Within r2SCAN+rVV10, CaSb2F12 in P-1 is found to have an effective mass of electrons of 0.84 mₑ. Within PBEsol, the (110) face of Pb5S3Se2 in I4/mmm (6.0 Å film) is found to have an electron affinity χ of 3.03 eV. Within vdW-DF3-opt1, the (100) face of V4N3 in I4/mmm (10.1 Å film) (remark: doubtful: it includes the strain energy of another functional's geometry) is found to have a surface energy of 1.69 J/m^2. A Li_Mg center (site 3 of 5) in Mg15Sc in P-6m2 (1 in 45) was studied in PBEsol, where its substitutional energy equals 0.05 eV. Within MS1, a P_N center in Ti3ZnN in Cmcm (1 in 6) (remark: doubtful: it includes the strain energy of another functional's geometry) is found to have a substitutional energy of 2.64 eV. Within r²SCAN, a neutral O vacancy in IrO3 in R-3c (32-atom cell) is found to have an average nearest-neighbor outward relaxation at the defect site of 0.092 Å and a greatest distance moved by any host atom of 0.123 Å. Within HSE06, the (100) face of Nb8Ir in I4/mmm (14.5 Å film) is found to have a work function of 3.63 eV. Zr2PdS6 in P-1 was studied in PBEsol, where its calculated VBM–CBM gap equals 0.50 eV. In2GaP2Sb in Cm was studied in HSE06, where its calculated VBM–CBM gap equals 0.61 eV. Within TM, a S_Se center (8-fold site) in Pd3Se2 in Cmcm (1 in 12) is found to have a near-Fermi-level density of states (DOS, window half-width ≈ 0.4 eV) of 0.626 states/eV per atom. Within HSE12s+SOC, a nanosheet of Y2CI2 in P-3m1 (3 layers) is found to have an IP of 5.37 eV. The (110) face of Y4AgZn in P4/mmm (7.5 Å film) was studied in WC, where its near-Fermi-level density of states (DOS, window half-width ≈ 0.2 eV) equals 1.322 states/eV per atom. HfZrSi4C6 in Cm was studied in r²SCAN, where its effective mass of electrons equals 0.33 mₑ. Within PBEsol, the (11-20) face of Cd5S2Se3 in R3m (4.2 Å film) is found to have a calculated smallest direct gap of 1.966 eV. Within PET-OMat-S (machine-learned potential), a neutral Cl interstitial in K2TlSbCl6 in R3 (30-atom cell, from the pure elements) is found to have a defect formation enthalpy ΔH_f of -0.24 eV. Within PBEsol, an As_Ge center (site 1 of 2) in Mn3Fe3Ge2 in P-6m2 (1 in 6) is found to have a near-Fermi-level density of states (DOS, window half-width ≈ 0.4 eV) of 0.995 states/eV per atom, an electron spin polarization in an energy window around E_F of 3.17 % and a largest single-site spin moment (m_max) of 1.693 μ_B. The (11-20) surface of CdS in R3m (8.2 Å film) was studied in HSE12s, where its IP equals 6.76 eV. Experimentally, CdS (P63mc) has an ionisation energy of 7.21 eV. Within HSE06+D3(BJ), a P_Te center (site 4 of 4) in TiGeTe4 in Cmc21 (1 in 24) is found to have a substitutional energy of 0.83 eV. Within PBEsol+DMFT, Ti3VTe8 in R-3m is found to have a maximum long-time d-shell magnetic moment in the paramagnetic phase of 1.665 μ_B, a maximum instantaneous local moment of a d shell of 2.382 μ_B and a quasiparticle mass renormalisation of 2.204. A Cu_Ni center (site 1 of 2) in RuPtNi2Al4 in P4/mmm (1 in 8) was studied in HISS, where its near-Fermi-level density of states (DOS, window half-width ≈ 0.4 eV) equals 0.248 states/eV per atom. Within r²SCAN, the (001) face of CaPtGe in P213 (9.6 Å film) is found to have a near-Fermi-level density of states (DOS, window half-width ≈ 0.2 eV) of 0.503 states/eV per atom. The (10-10) face of Y3RhAl3Sn2 in P-62m (18.6 Å film) was studied in r²SCAN, where its near-Fermi-level density of states (DOS, window half-width ≈ 0.2 eV) equals 0.350 states/eV per atom. A Bi_Sn center in Cd2HfSnO6 in R3 (1 in 4) was studied in r²SCAN, where its lattice parameter a equals 5.566 Å, its cell parameter along the c axis equals 14.34 Å, its average distance from the impurity site to the 6 nearest atoms equals 2.205 Å and its lattice volume change on a per-atom basis equals 2.041 %. Within TPSS, the (010) face of Ga3Al2P5 in Imm2 (9.6 Å film) is found to have a calculated VBM–CBM gap of 1.09 eV. Within PET-MAD-S 1.6 (machine-learned potential), an As_N center in RbVN2 in Fd-3m (1 in 16) (remark: doubtful: the cell's symmetry or starting geometry may have kept it from a lower structure) is found to have a substitutional energy of 1.91 eV. Within r²SCAN, a neutral V_Ca center in Ca2Pt4CuGe3 in P-4m2 (30-atom cell) is found to have a near-Fermi-level density of states (DOS, window half-width ≈ 0.4 eV) of 0.464 states/eV per atom. Within r²SCAN, Ag2Sc2CdInAl2 in Cmmm is found to have a near-Fermi-level density of states (DOS, window half-width ≈ 0.4 eV) of 0.582 states/eV per atom and an energy relative to the composition-weighted average of AgScInAl and AgScCdAl in their Pmmm forms of 2.426 meV per atom. Within HSE06, germania in C2/m is found to have a calculated VBM–CBM gap of 4.34 eV. Experimentally, GeO2 (rutile, P42/mnm) has a band gap of 4.68 eV (10 K, optical absorption). Within vdW-DF-C09, a Zn_Cd center (site 2 of 3) in ScCd3InO6 in R3m (1 in 12) (remark: doubtful: it includes the strain energy of another functional's geometry) is found to have a substitutional energy of -0.94 eV. Within SOGGA, the (11-20) face of Cd2SnS2Se in P3m1 (9.9 Å film) is found to have an electron affinity χ of 4.28 eV. Within PBEsol, the (110) face of Nb2WMo in F-43m (9.0 Å film) (remark: doubtful) is found to have a near-Fermi-level density of states (DOS, window half-width ≈ 0.2 eV) of 0.894 states/eV per atom. CoNiPt2Se8 in P1 was studied in r²SCAN, where its near-Fermi-level density of states (DOS, window half-width ≈ 0.4 eV) equals 0.261 states/eV per atom.